DFT results

MoSSe in Pnma, no. 62, nanosheet, thickness of 3 layers by r2SCAN+D3(BJ) -> calculated band gap 1.2 eV [experimental value: MoSSe (Janus 1H monolayer, P3m1): optical gap = 1.75 eV (monolayer, 77 K, photoluminescence)]
GaAl₂As₃, (010)-oriented film, ≈12-Å-thick layer, film plane {110} in the underlying cubic frame, outermost As exchanged for P by PW91 -> calculated band gap 1.1 eV